First-principles data

| formula | symmetry | case | method | remark | result | experiment |
|---|---|---|---|---|---|---|
| YFeOSe2 | C2/m, No. 12 | - | r2SCAN | - | electronic density of states near the Fermi level (within about 0.4 eV) 0.353 states/eV per atom; spin polarization near the Fermi level -21.69 %; maximum atom-resolved spin moment 3.408 μB | - |
| B4P2AsSb | Pmm2, No. 25 | - | PET-MAD-S 1.6 (machine-learned potential) | doubtful | isotropic average of the lattice thermal conductivity tensor at 300 K 165.5 W/mK; isotopically pure lattice thermal conductivity κ_pure at 300 K, averaged over x, y and z 191.6 W/mK | - |
| ordered Mg0.2Zn0.8S0.6Se0.4 | R3m, No. 160 | +1.2% uniaxial strain along [1-100] | PBEsol | without LO-TO splitting | top zone-centre optical mode 377 cm^-1 | - |
| BaEu4Cd intermetallic | P4/mmm, No. 123 | - | PET-OMat-S (machine-learned potential) | - | enthalpy of formation -0.11 eV atom⁻¹ | - |
| SrBeSi2As4 | I-4, No. 82 | - | r2SCAN | - | enthalpy of formation -0.24 eV atom⁻¹ | - |
| Na2Ga2OSe3 | C2, No. 5 | - | r2SCAN | - | volume 22.3 Å³/atom | - |
| Na2RhO2F | P-3m1, No. 164 | - | optB88-vdW | - | conduction-band effective mass 1.46 mₑ | - |
| Cs4OI2 | I4/mmm, No. 139 | - | PBEsol | - | ρ_calc 4.173 g/cm3; mean NN distance 3.140 angstrom; cell length a 5.828 angstrom; cell length c 18.78 angstrom; average distance from the Cs site to its first coordination shell 2.864 angstrom | - |
| ordered NaIn0.5Ga0.5Se2 | I-4, No. 82 | - | r2SCAN | - | theoretical electronic band gap 2.15 eV | - |
| Ti2ZnGa intermetallic | P4/mmm, No. 123 | - | PBEsol | - | enthalpy of formation -0.38 eV atom⁻¹ | - |
| ordered Hg0.5Zn0.5S0.75Se0.25 | P3m1, No. 156 | - | PBEsol | - | volume 22.9 Å³/atom | - |
| WP2 | Cmc21 | +2% biaxial strain in the (100) plane | PBEsol | without LO-TO splitting | top zone-centre optical mode 506 cm^-1 | unstrained WP2 (Cmc21): highest zone-centre phonon = 550 cm⁻¹ (single crystal, Raman scattering) |